First-principles data

Li2AuTl (space group No. 216); r2SCAN; mean Bader charge (Li): 0.87 e; mean Bader charge (Au): -1.30 e; mean Bader charge (Tl): -0.44 e
CrCl3 (space group C2/m); r2SCAN+U+rVV10; net magnetic moment: 0.75 μB/atom; vs experiment: CrCl3 (rhombohedral low-temperature phase, R-3): saturation moment per atom 0.75 μB (in a saturating field, 2 K, magnetization)